DFT results

formula	symmetry	theory	remark	result	lab value
ordered W₀.₅Mo₀.₅Se₂	No. 164	DFT (PBEsol)	-	calculated band gap 0.72 eV	W0.5Mo0.5Se2 (monolayer, P63/mmc): optical gap = 1.65 eV (monolayer, 12 K, photoluminescence)
ZnMn₅Ir₂	No. 38	MACE-MPA-0 (machine-learned potential)	without LO-TO splitting	highest zone-center phonon frequency 230 cm-1	-